NaDyNiWO6 (P21): theory against experiment

### Volume
| source | value | notes |
|---|---|---|
| r²SCAN+U | 11.3 Å³/atom | calculated |
| measured | 11.36 Å³/atom | 300 K, diffraction |